DFT results

the study of doping limits (r2SCAN, against HSE06's band edges) predicts that CaIr2O4 in Fd-3m has a p-type doping limit above the VBM of -0.31 eV and a CBM energy minus n-type Fermi-level pinning energy of 2.63 eV.
r²SCAN predicts that orthorhombic Gd2Zr2O7 in Ama2 has a compression modulus of 162 GPa. In experiments on Gd2Zr2O7 (Fd-3m), the bulk modulus is 174 GPa (ultrasonic pulse-echo).
r²SCAN predicts that trigonal CoGe3As6 in P-31m (spin polarization neglected) has an E_form of 0.1 eV atom⁻¹.
r²SCAN gives rhombohedral NaSr6O6F in R-3 a clamped-ion permittivity ε_∞ computed with the r2SCAN functional of 3.27.
a hybrid's calculation of manganese's light (HSE06 ΔSCF on r2SCAN+U's structure, scaled to measurement) gives tetragonal Mg6Zn5In2Sb2O18F2 in I-4 (ion: Mn2+) a Mn²⁺ emission energy of 2.6 eV.
HSE gives triclinic Bi5Sb3O16 in P-1 a theoretical direct band gap of 3.30 eV, a theoretical band gap with SOC of 3.20 eV, a ρ_calc of 8.52 g/cc and an energy above the convex hull of competing phases of 16 meV atom⁻¹.
r2SCAN+rVV10 gives trigonal K2Ba3F8 in P-3m1 a ρ_calc of 4.03 g/cc, an energy above the convex hull of competing phases of 44 meV atom⁻¹ and a cohesive energy of the solid of 4.99 eV atom⁻¹.
r²SCAN predicts that a tetragonal YHfGe(001) slab in P4/nmm has a γ_surf of 0.8 J m-2.
r²SCAN gives the He interstitial (He_{i}) in pyrochlore Yb2Ge2O7 a He–host binding energy for a single guest atom of -1.54 eV, a relaxation volume of one He interstitial of 3.2 Å³ and a He-induced change in net cell magnetic moment (one atom added) of 0.00 μ_B.
r2SCAN+rVV10 gives trigonal Zr2Te7 in P-31m a theoretical direct band gap of 0.78 eV.
r2SCAN+rVV10 predicts that cubic HfOS in P213 has a volume per atom of 15 Å³/atom.
r2SCAN+U gives tetragonal SrCrO3 in P4/mmm an E_form of -2.6 eV atom⁻¹.
GGA-PBEsol gives tetragonal CrNbN in P4/nmm a volume per atom of 11 Å³/atom. Experimentally, it has a volume of 11.36 Å³/atom (diffraction).
r²SCAN predicts that an orthorhombic Sc2CoGa(001) slab in Amm2 (remark: on the second side of (001), C next to Sc, H to Co and Sc) has a CH4 dissociation barrier relative to the adsorbed molecule at the r2SCAN level of 0.58 eV, a r2SCAN CH4(g) dissociative chemisorption barrier of 0.44 eV and a r2SCAN transition-state energy for CH4 dissociation of 0.44 eV.
r2SCAN+rVV10 predicts that Ag2HfS3 in P31m has a net spin moment of 0.0 μB/atom.
r2SCAN+rVV10 gives rhombohedral SrThBi2 in R-3m a compression modulus of 47 GPa.
r²SCAN gives rhombohedral Ta2InC in R-3m a volume per atom of 16 Å³/atom.
r²SCAN gives hexagonal YCu2 in P6/mmm a net spin moment of 0.0 μB/atom.
HSE gives tetragonal La22EuThCu24Bi32 in I-4 a theoretical band gap of 0.6 eV.
r2SCAN+rVV10 predicts that cubic CaPtBi in F-43m has a G-modulus of 28.7 GPa and an elastic modulus (E) of 76.4 GPa.
HSE predicts that zinc-blende SiC has a theoretical direct band gap of 5.72 eV. Experiment gives SiC (F-43m) a smallest direct gap of 6.0 eV (cubic, 300 K).
r2SCAN+rVV10 gives the (30-1) surface of Sc6GeS3 in P21/m a γ_surf of 1.2 J m-2.
r²SCAN gives orthorhombic Zr16TlPbC8Te6 in Amm2 a volume per atom of 18 Å³/atom.
r²SCAN gives the (100) surface of L12 Ni3Ge in Pm-3m (remark: on the Ni side of (100), next to Ni) a H2O dissociation barrier relative to the adsorbed molecule at the r2SCAN level of 0.31 eV, a r2SCAN transition-state energy for H2O dissociation of -0.24 eV and a r2SCAN energy of H2O fragments coadsorbed on neighboring sites of -1.32 eV.